TlYSe₂ (R3̄m, #166) | DFT-r2SCAN | density: 6.43 g/cm^3 | energy above the convex hull of competing phases: -48 meV atom⁻¹ | cohesive energy per atom: 4.43 eV/atom; vs measured: TlYSe2 (monoclinic): density = 6.34 g/cm³ (X-ray)
AgAlSe2 (P-4m2) | DFT-r2SCAN | volume: 24.6 Å³/atom; vs measured: AgAlSe2 (I-42d): volume = 23.83 Å³/atom (diffraction)
ScCoAl₅ (P4/mmm, #123) | DFT-r2SCAN | E_form: -0.48 eV/atom
CaCu₄Zn₂ (I4/mmm, #139) | DFT-r2SCAN | E_form: -0.13 eV/atom
CaBiO₂Cl (P2₁/m, #11) | DFT-r2SCAN | volume: 19.8 Å³/atom
Hf2PdH2 (I4/mmm) | DFT-r2SCAN | volume: 12.5 Å³/atom
Tl₃Cu₂Te₆ (I4/mmm, #139) | r2SCAN+rVV10 | calculated E_g: 0.00 eV
Re₂Al (I4/mmm, #139) | r2SCAN+rVV10, from the Fermi surface | average plasma frequency: 4.90 eV
YRuSn2 (Cmcm), wavelength: 633, thickness: 10 | PBEsol, for the best-conducting or the mean polarisation | lowest plasmon energy (best-conducting or mean polarization): 15.34 eV
CdBi₂Se (R3̄m, #166) | r2SCAN+rVV10 | magnetic moment: 0.00 μB/atom
tau-zirconium hydrogen phosphate | DFT-r2SCAN (remark: without LO-TO splitting) | maximum zone-center phonon frequency (no LO-TO splitting): 3633 cm⁻¹
SnS (Ama2) | r2SCAN, averaged at 300 K | average hole effective mass: 0.16 mₑ; vs measured: SnS (orthorhombic, Pnma): hole mass = 0.95 m_e (density-of-states)
TcRuSi2 (Fm-3m) | time-dependent LDA | main peak position of the TDDFT energy-loss function: 24.3 eV
Li₃YBi₂Se₂S₄ (P3̄m1, #164) | r2SCAN+D4 | magnetic moment: 0.00 μB/atom
LiCo₂AlO₄ (Pc, #7) | r2SCAN+U | calculated lowest direct bandgap: 2.89 eV
Sc₂Ru₁₂P₇ (P6̄, #174) | DFT-r2SCAN | magnetic moment: 0.00 μB/atom